PBEsol run on tetragonal CaPtAl (P4/nmm), (100)-oriented surface, 10.5 Å film finished: density of states within about 0.2 eV of the Fermi energy = 0.594 states/eV per atom
HSE06 run on monoclinic barium calcium tungstate (Ba2CaWO6) (C2/m), (010)-oriented surface, 8.8 Å film finished: calculated electronic band gap = 3.68 eV; vs observed: bulk Ba2CaWO6 (I4/m): optical gap = 3.6 eV (at room temperature, from the onset of optical absorption)
PBEsol run on AuInTe2, sheet finished: conduction band minimum below the vacuum level = 3.94 eV
r2SCAN run on orthorhombic ScTi5Co6 (Immm) finished: density of states within about 0.4 eV of the Fermi energy = 0.535 states/eV per atom, spin polarisation in the vicinity of the Fermi level = 60.72 %, largest local spin magnetic moment μ_spin = 1.382 μB
HSE06 run on Tl2SnO3 (Pnma), neutral Tl vacancy (4-fold site), 48-atom cell finished: calculated width of the largest electronic gap close to E_F = 1.592 eV, calculated highest occupied to lowest unoccupied eigenvalue gap = 0.000 eV
PET-MAD-S 1.6 (machine-learned potential) run on MgY4In3 (I4/mmm), (100) surface, 13.1 Å film finished: γ_surf = 1.00 J/m^2
LDA run on orthorhombic CuAsSe (Pnma), germanium incorporated on the arsenic sublattice, 1 in 8 finished: density of states within about 0.4 eV of the Fermi energy = 0.201 states/eV per atom
MACE-MPA-0 (machine-learned potential) run on monoclinic BaSrLaO3 (C2/c) finished: cell volume per atom = 19.4 Å3/atom
r2SCAN-L run on hexagonal Ni5Si3 (P63/mcm), iron incorporated on the nickel sublattice (8-fold site), 1 in 20 (remark: doubtful: it includes the strain energy of another functional's geometry) finished: substitution energy E_sub = 0.31 eV
HSE06 run on rhombohedral HgIn4As4Se (R3m) finished: calculated width of the largest electronic gap close to E_F = 0.318 eV, calculated highest occupied to lowest unoccupied eigenvalue gap = 0.318 eV
SCAN+rVV10 run on α-zinc orthovanadate, iridium incorporated on the vanadium sublattice, 1 in 4 (remark: doubtful: it includes the strain energy of another functional's geometry) finished: substitution energy E_sub = 8.93 eV
r2SCAN run on La6Co2Ni (P-31m) finished: density of states within about 0.2 eV of the Fermi energy = 0.991 states/eV per atom
r2SCAN+SOC run on tetragonal Y2SbTe (P4/mmm), (110)-oriented surface, 18.3 Å film (remark: doubtful) finished: WF = 3.22 eV
optB88-vdW run on monoclinic Ca3ScNBiSb (C2/c) (remark: doubtful: it includes the strain energy of another functional's geometry) finished: E_mix (ref. Ca3ScNSb2 and Ca3ScNBi2, both Immm) = 1.315 meV atom⁻¹
MACE-MPA-0 (machine-learned potential) run on monoclinic TiAl5 (C2/m) finished: ΔE_f = -0.18 eV per atom
PBEsol run on orthorhombic Sr2Pd2Ga (Fdd2) finished: softest optical mode frequency at q = 0 (negative if unstable) = 65.82 cm^-1